Calculations on Al$_5$PdY$_3$ (P$\bar{6}$2m) with HSE (remark: doubtful: it includes the strain energy of another functional's geometry) yield a ΔH$_f$ of -0.78 eV per atom.
With r2SCAN+rVV10, we obtain for ZrBi$_3$Ag$_3$S$_8$ (R$\bar{3}$m) (remark: doubtful: it includes the strain energy of another functional's geometry) a ΔH$_f$ of -0.66 eV per atom.
Calculations on the (10$\bar{1}$1) facet of PtIr (R$\bar{3}$m) (film 4.7 angstroms in thickness) with optB88-vdW yield a WF of 5.48 eV.
With HSE, we obtain for a neutral W vacancy (site 1 of 2) in Ta5W2VC8 (Cm) (48-atom cell) (remark: doubtful: the average over energy may be far from the value at the Fermi level itself, and can even change the other way) a DOS within ~0.4 eV of E$_F$ of 0.258 states/eV per atom.
Calculations on Au substituting for Al in Ti3AlC2 (P63/mmc) (1 in 8) with HSE yield a DOS within ~0.4 eV of E$_F$ of 0.257 states/eV per atom.
With HSE, we obtain for the (010) facet of NbTa$_2$Sc$_3$C$_6$ (C2/m) (film 4.8 angstroms in thickness) a WF of 3.99 eV.
With MS0, we obtain for nickel incorporated on the aluminum sublattice (site 2 of 3) in Al$_6$Ga$_2$Sr (P4/mmm) (substitution level 1/24) (remark: doubtful: it includes the strain energy of another functional's geometry) a ΔE$_{sub}$ of -0.55 eV.
Calculations on Pt$_4$La$_2$MgCa$_3$ (C222) with HSE (remark: doubtful: it includes the strain energy of another functional's geometry) yield an excess enthalpy over a mechanical mixture of I4/mmm Mg$_2$LaPt$_2$ and I4/mmm Ca$_2$LaPt$_2$ of 6.003 meV/atom.
Calculations on the (100) facet of CuPd$_2$Zr (Pmmn) (film 6.8 angstroms in thickness) with HSE (remark: doubtful: it includes the strain energy of another functional's geometry) yield a surface energy γ of 1.57 J m⁻².
With vdW-DF2, we obtain for selenium incorporated on the oxygen sublattice (site 2 of 5) in WY$_3$O$_7$ (C222$_1$) (substitution level 1/28) (remark: doubtful: it includes the strain energy of another functional's geometry) a ΔE$_{sub}$ of 6.60 eV.
Calculations on the (110) facet of InAgLaMg (F$\bar{4}$3m) (film 7.7 angstroms in thickness) with optB86b-vdW yield a WF of 3.65 eV.
With GGA-PBEsol, we obtain for a neutral P-on-Ga antisite (site 1 of 4) in InGa3P3As (Cm) (32-atom cell, from the pure elements) an energy of formation of 2.55 eV.
With rVV10, we obtain for a 2D slab of AgBSe$_2$ (P$\bar{1}$) (1L) a cleaving energy of 0.27 J m⁻².
Calculations on the (110) surface of NbRh2Al (P4/mmm) (4.1 Å film) with DFT-LDA yield a DOS within ~0.2 eV of E$_F$ of 0.981 states/eV per atom.
Calculations on tantalum incorporated on the hafnium sublattice in full-Heusler SnNi$_2$Hf (substitution level 1/8) with r2SCAN+SOC yield a DOS within ~0.4 eV of E$_F$ of 0.467 states/eV per atom.
With HSE, we obtain for rubidium incorporated on the barium sublattice (7-fold site) in MgBa$_2$As$_2$ (Cmc2$_1$) (substitution level 1/12) a ΔE$_{sub}$ of 2.80 eV.
With TM, we obtain for Bi substituting for Te (site 3 of 4) in HfSnTe4 (P3m1) (1 in 16) (remark: doubtful: it includes the strain energy of another functional's geometry) a ΔE$_{sub}$ of 1.70 eV.
With GAM, we obtain for the (001) facet of CoNb (Pnma) (film 10.0 angstroms in thickness) a DOS within ~0.2 eV of E$_F$ of 0.999 states/eV per atom.
Calculations on In$_4$Y$_3$Sr (P4/mmm) with HISS yield a DOS within ~0.4 eV of E$_F$ of 0.452 states/eV per atom.
With MACE-MPA-0 (machine-learned potential), we obtain for Pt$_7$ZrSi$_2$ (I4/mmm) a ΔH$_f$ of -0.88 eV per atom.
Calculations on the (11-20) surface of Y3Zn2Ga (P-3m1) (10.0 Å film) with r²SCAN yield a DOS within ~0.2 eV of E$_F$ of 0.942 states/eV per atom.
Calculations on In$_2$BeSiN$_4$ (I$\bar{4}$2m) with HSE yield an electron effective mass m* of 0.24 mₑ.
With optPBE-vdW, we obtain for the (10$\bar{1}$1) facet of Bi$_2$ZnO$_6$ (P$\bar{3}$1m) (film 9.7 angstroms in thickness) an EA of 7.20 eV.
With r²SCAN, we obtain for Ta substituting for Ba in trigonal BaSi2 (P-3m1) (1 in 9) an avg. dopant–NN distance (6 neighbors) of 2.770 Å and a ΔV$_{atom}$/V$_{atom}$ of -2.142 %.
With r2SCAN+D3(BJ), we obtain for a 2D slab of Sb$_2$SeTe$_2$ (P2/m) (1L) a calculated direct gap E$_g$,dir of 0.967 eV. Experiment gives bulk Sb2SeTe2 (alloy, R-3m) a band gap of 0.42 eV (98 K, FTIR).
With r2SCAN+D4+SOC, we obtain for Rb$_4$CsBr$_5$ (Immm) a calculated direct gap E$_g$,dir of 4.662 eV.
Calculations on Au$_2$ScSi (Cmcm) with r2SCAN+SOC yield a DOS within ~0.2 eV of E$_F$ of 0.363 states/eV per atom.
With MACE-MPA-0 (machine-learned potential), we obtain for SnPbTi2O6 (I4mm) a bulk modulus B of 69 GPa.
Calculations on Li2RaSnSe4 (I-42m) with HSE yield an atomic volume of 28.1 Å3/atom.
With BEEF-vdW, we obtain for the (001) facet of Zr$_5$S$_2$ (C2/c) (film 9.6 angstroms in thickness) a WF of 3.69 eV.
Calculations on a (110)-oriented film of FeNi (around 10 Å thick, {110} surface in the parent cubic setting) with vdW-DF-cx yield a WF of 3.90 eV.
Calculations on Ga substituting for Al (next to 8 Al and 6 Cr) in CrAl2 (Cmcm) (1 in 32) with r²SCAN yield a lattice parameter a of 3.123 Å, a lattice parameter b of 13.07 Å, a c-axis lattice parameter of 4.154 Å, an avg. dopant–NN distance (14 neighbors) of 2.823 Å and a ΔV$_{atom}$/V$_{atom}$ of 0.011 %.